BaMgBiH (space group P3m1) by QSGW with the vertex → quasiparticle band gap from QSGW including vertex corrections 2.39 eV, Eg^dir (QSGW + vertex) 2.57 eV
calcium magnesium nitride (space group P-3m1) by QSGW with the vertex → quasiparticle band gap from QSGW including vertex corrections 3.92 eV, Eg^dir (QSGW + vertex) 3.92 eV; vs experiment: band gap 3.25 eV (powder, optical reflectance)
SrZn2P2 (space group P-3m1) by QSGW with the vertex → quasiparticle band gap from QSGW including vertex corrections 1.77 eV, Eg^dir (QSGW + vertex) 2.07 eV; vs experiment: optical gap 1.7 eV (an indirect gap, at an unstated temperature, from a diffuse-reflectance Tauc plot, on a powder), smallest direct gap 1.89 eV (powder, diffuse reflectance)
YPtSb (space group F-43m) by QSGW with the vertex → quasiparticle band gap from QSGW including vertex corrections 0.61 eV, Eg^dir (QSGW + vertex) 0.61 eV; vs experiment: band gap 0.16 eV (high-temperature resistivity)